Calculated properties

| compound | space group | system | functional | remark | result | measured |
|---|---|---|---|---|---|---|
| La2IrPt3Al4 | P-4m2 | 193Ir Mössbauer spectrum | DFT-r2SCAN | - | quadrupole splitting (Ir) 1.22 mm/s; field gradient Vzz (Ir) 7.92 ×10²¹ V/m²; field gradient's asymmetry (Ir) 0.00 | - |
| Zr3SiO8 | #121 | Nb on the Zr site, 4d site at (0, 0.5, 0.25), at the chemical potential limit giving the lowest defect formation energy | r2SCAN with HSE06 band edges | - | formation energy with Fermi level at valence band top (charge +1) -3.59 eV; formation energy with Fermi level at valence band top (charge 0) 0.47 eV; formation energy with Fermi level at valence band top (charge -1) 5.04 eV | - |
| VWP4 | #8 | - | r2SCAN + spin-orbit coupling | - | orbital moments (spins along [−0.15 0 1], V) 0.001 μB | - |
| HfTiO4 | P-1 | Al on Ti's site, in the growth that favours it most | r2SCAN with HSE06 band edges | further charges may be stable | formation energy with Fermi level at valence band top (charge +1) 0.90 eV | - |
| Ni2RhPt6 | C2/m | - | DFT-r2SCAN | - | field gradient's asymmetry (Rh) 0.01 | - |
| CsAuBrCl2 | #139 | - | r2SCAN+rVV10 shifted to the HSE06 gap | - | direct absorption at 589 nm 45 per μm | - |
| Ba2Cu3O6 | #10 | - | r2SCAN shifted to the HSE06 gap | - | direct absorption at 589 nm 47 per μm | - |
| Rh8Zn | #139 | - | DFT-r2SCAN | - | spin wave stiffness 430 meV Å²; exchange stiffness 5.1 pJ/m | - |
| Mo2CoPt | Pmm2 | - | DFT-r2SCAN | - | field gradient Vzz (Pt) 11.7 ×10²¹ V/m²; field gradient's asymmetry (Pt) 0.02 | - |
| Zr2IrGa2 | P4/mnc | - | DFT-r2SCAN | - | quadrupole coupling size (Ir) 110 MHz; highest NQR line (Ir) 55.2 MHz | - |
| Ca2BiVO6 | Cmc21 | Si on V's site, in the growth that favours it most | r2SCAN with HSE06 band edges | further charges may be stable | formation energy with Fermi level at valence band top (charge 0) 1.18 eV; formation energy with Fermi level at valence band top (charge -1) 1.94 eV | - |
| U2Pt2In | #127 | - | DFT-r2SCAN | - | field gradient Vzz (Pt) 28.1 ×10²¹ V/m²; field gradient's asymmetry (Pt) 0.42 | - |
| Sr2Zn(OH)6 | #14 | free holes | HSE06 + spin-orbit coupling | - | highest power factor over relaxation time (600 K) 10 ×10¹⁰ W/(m K² s); highest power factor over relaxation time (900 K) 8.8 ×10¹⁰ W/(m K² s) | - |
| LaAuZn2Al | #44 | 197Au Mössbauer resonance | DFT-r2SCAN | - | quadrupole splitting (Au) 0.79 mm/s; field gradient Vzz (Au) 7.27 ×10²¹ V/m²; field gradient's asymmetry (Au) 0.35 | - |
| ordered Mg0.5Hg0.5Se | #122 | - | r2SCAN+rVV10 | - | quadrupole coupling size (Hg) 9.72 MHz; highest NQR line (Hg) 4.86 MHz | - |
| TiN(001) on V-ended VB2(0001) (aluminium diboride structure) | - | - | r2SCAN+rVV10 | this method failed its lab check | contact angle 21 degrees | - |
| GdPdHg | #189 | - | DFT-r2SCAN | - | quadrupole coupling size (Hg) 63.9 MHz; highest NQR line (Hg) 32.9 MHz | - |
| Nb-terminated aluminium diboride-structured NbB2(0001)/Cd(0001) interface | - | - | r2SCAN+rVV10 | - | work of adhesion (at most twice the metal's surface energy) 1.04 J/m² | - |
| IrMoSe4 | #1 | - | r2SCAN+rVV10 | - | mean Bader charge (Ir) 0.16 e; mean Bader charge (Mo) 1.20 e; mean Bader charge (Se) -0.34 e | - |
| Hf2WAu | P4/mmm | - | DFT-r2SCAN | - | field gradient Vzz (Au) -22.5 ×10²¹ V/m²; field gradient's asymmetry (Au) 0.00; quadrupole coupling size (Au) 298 MHz; highest NQR line (Au) 149 MHz | - |
| IrAuZn2 | #123 | - | DFT-r2SCAN | - | field gradient Vzz (Ir) 8.59 ×10²¹ V/m²; field gradient's asymmetry (Ir) 0.00; quadrupole coupling size (Ir) 170 MHz; highest NQR line (Ir) 84.8 MHz; field gradient Vzz (Au) 31.0 ×10²¹ V/m²; field gradient's asymmetry (Au) 0.00 | - |
| SrLaO2(O2) | #8 | - | DFT-r2SCAN | - | rms displacement at 298 K (O, a) 0.111 Å; rms displacement at 298 K (O, b) 0.129 Å; rms displacement at 298 K (O, c) 0.109 Å | - |
| HgCrF5 | #15 | - | r2SCAN+U | - | field gradient Vzz (Hg) -19.1 ×10²¹ V/m²; field gradient's asymmetry (Hg) 0.47; quadrupole coupling size (Hg) 178 MHz; highest NQR line (Hg) 92.5 MHz | - |
| NaLa2(CO3)3F | #187 | 300 K | DFT-r2SCAN | - | heat capacity weighted anharmonic linewidth percent of frequency 2.8 | - |
| NiGa2Se4 | P-3m1 | - | r2SCAN+rVV10 | - | rms displacement along one axis at 0 K (Ni) 0.046 Å; rms displacement along one axis at 0 K (Ga) 0.043 Å; rms displacement along one axis at 0 K (Se) 0.042 Å | - |
| Mg4MnSe5 | #82 | - | r2SCAN + spin-orbit coupling | - | orbital moments (spins along [−0.31 1 0.70], Mn) 0.011 μB; orbital moments (spins along [1 0.26 0.17], Mn) 0.011 μB | - |
| Cr2Se3 | #167 | - | DFT-r2SCAN | - | Curie temperature 346 K; mean field temperature 441 K; Curie Weiss temperature 441 K; magnon bandwidth 115 meV; spin wave stiffness 202 meV Å²; exchange stiffness 4.9 pJ/m | Cr2Se3 (R-3): Curie-Weiss temperature = -158.6 K (from the magnetic susceptibility, on a polycrystal); Cr2Se3 (phase not stated): Curie temperature = 200 K (monolayer, film, MBE-grown, weak ferromagnetism, approximate) |
| LuIrH3 | Cmcm | - | DFT-r2SCAN | - | daylight through a 10 nm film 50 % | - |
| Cu2CdSiS4 | #121 | free holes | HSE06 + spin-orbit coupling | - | Seebeck coefficient at 300 K (doping 1e+18 per cm³) 625 μV/K; Seebeck coefficient at 300 K (doping 1e+19 per cm³) 428 μV/K; Seebeck coefficient at 300 K (doping 1e+20 per cm³) 242 μV/K; Seebeck coefficient at 300 K (doping 1e+21 per cm³) 95 μV/K | - |
| Sr2PtSn6 | Amm2 | - | DFT-r2SCAN | - | field gradient Vzz (Pt) -10.2 ×10²¹ V/m²; field gradient's asymmetry (Pt) 0.32 | - |
| CaSn5Te6 | #12 | 300 K | r2SCAN+rVV10 | - | four phonon percent of heat carrying phonons scattering 26 | - |
| Ca2B2O5 | #19 | free holes | r2SCAN + spin-orbit coupling | The holes are so heavy that they may hop rather than move in bands, which the calculation assumes | Seebeck coefficient at 300 K (doping 1e+18 per cm³) 728 μV/K; Seebeck coefficient at 300 K (doping 1e+19 per cm³) 530 μV/K; Seebeck coefficient at 300 K (doping 1e+20 per cm³) 331 μV/K; Seebeck coefficient at 300 K (doping 1e+21 per cm³) 132 μV/K | - |